PBE+D3(BJ) gives Zr₂CS₂ (space group I4/mmm) a volume per atom of 19.8 Å3/atom.
DFT (PBEsol) gives LiPbAs (space group P4₂/mmc) a volume per atom of 27.2 Å3/atom.
MACE-MPA-0+D3(BJ) (machine-learned potential) gives Ga₃TeSe₂ (space group Cm) a volume per atom of 26.0 Å3/atom.
MACE-MPA-0 (machine-learned potential) predicts that In₃ScO₆ (space group R3̄) (ordered R3̄ structure with 50% unlike-atom pairs) has a volume per atom of 12.9 Å3/atom.
DFT (PBEsol) gives CoPtNi₆ (space group P4/mmm) a volume per atom of 11.1 Å3/atom.
PW91 predicts that BeLa2As2Te (space group P-6m2) has a volume per atom of 33.9 Å3/atom.
In experiments on unstrained Ga4GeO8 (C2/m), the volume is 10.84 Å³/atom (diffraction). DFT (PBEsol) gives alpha-Ga₄GeO₈ (+2% equibiaxial strain in (010)) a volume per atom of 11.3 Å3/atom.
rev-vdW-DF2 gives GeBi4Te7 (space group P-3m1) (at 2 GPa) a volume per atom of 31.8 Å3/atom.
RPBE predicts that La₂Rh₂Li (space group P4/mbm) has a volume per atom of 23.9 Å3/atom.
DFT (PBE) predicts that La₂Ni₂Ga₃Al (space group Amm2) has a volume per atom of 20.4 Å3/atom.
In the lab, unstrained Co3S4 (Fd-3m) shows a volume of 14.91 Å³/atom (diffraction). DFT (PBEsol) gives thiospinel Co₃S₄ (uniaxially strained by +0.75% along [001]) a volume per atom of 13.7 Å3/atom.
PBE+D3(BJ) gives Cd₂SSe (space group R3m) (+2% equibiaxial strain in (0001)) a volume per atom of 27.5 Å3/atom.
Experimentally, Sr2TiO4 (I4/mmm) at ambient pressure has a volume of 13.58 Å³/atom (diffraction). DFT (PBEsol) predicts that Ruddlesden-Popper Sr₂TiO₄ (15 GPa) has a volume per atom of 12.3 Å3/atom.
EAM (force field) gives Fe7Pt8Ni (space group Cmmm) a volume per atom of 12.8 Å3/atom.
rVV10 predicts that SbNbS₄ (space group P6̄m2) has a volume per atom of 21.8 Å3/atom.
DFT (PBEsol) gives CoGe (space group R3̄m) (+1% equibiaxial strain in (112̄0)) a volume per atom of 12.4 Å3/atom.
Stillinger-Weber (force field) gives Cd₅Hg₂SeTe₆ (space group Imm2) (+2% equibiaxial strain in (001)) a volume per atom of 33.5 Å3/atom.
PET-OMat-S+D3(BJ) (machine-learned potential) gives K₃TaNb₂O₉ (space group Cmmm) a volume per atom of 13.0 Å3/atom.
MACE-MPA-0 (machine-learned potential) predicts that NbCoAl₂ (space group I4̄m2) has a volume per atom of 14.7 Å3/atom.
DFT (PBE) gives Ru3NiCuAl3 (space group Amm2) a volume per atom of 13.1 Å3/atom.
SevenNet-0 (machine-learned potential) gives SrZn2Ge2 (space group I4/mmm) (-2% biaxial strain in the (001) plane) a volume per atom of 20.8 Å3/atom.
PET-MAD-S 1.6 (machine-learned potential) predicts that RbI3 (space group I4/mmm) has a volume per atom of 43.3 Å3/atom.
PET-MAD-S 1.6 (machine-learned potential) predicts that In₂Ga₃AlN₆ (space group P3m1) (-0.8% equibiaxial strain in (112̄0)) has a volume per atom of 12.4 Å3/atom.
PET-OMat-S (machine-learned potential) gives GaTaC₂ (space group P6₃mc) a volume per atom of 13.6 Å3/atom.
SevenNet-l3i5 (machine-learned potential) predicts that KBiTe₂ (space group R3̄m) (-0.8% equibiaxial strain in (0001)) has a volume per atom of 37.7 Å3/atom.
GFN1-xTB (tight binding) gives In₃GaN₄ (space group Pm) (uniaxially strained by +1.6% along [010]) a volume per atom of 16.2 Å3/atom.
DFT (PBE) gives FeSi (space group P6/mmm) a volume per atom of 13.0 Å3/atom.
GFN1-xTB (tight binding) predicts that InAl₃P₂As₂ (space group Pmm2) has a volume per atom of 22.7 Å3/atom.
Measurements on unstrained CdTe (F-43m) find a volume of 34.01 Å³/atom (diffraction). DFT (PBE) gives zinc-blende CdTe (space group F-43m) (-0.5% biaxial strain in the (110) plane) a volume per atom of 36.2 Å3/atom.
SCAN predicts that IrNi2Si6 (space group P-3m1) has a volume per atom of 13.7 Å3/atom.
DFT (PBE) predicts that Pb₂HfZrO₆ (space group Pmm2) has a volume per atom of 14.7 Å3/atom.
DFT (PBEsol) predicts that TaMoCo6 (space group P4/mmm) (at 5 GPa) has a volume per atom of 11.2 Å3/atom.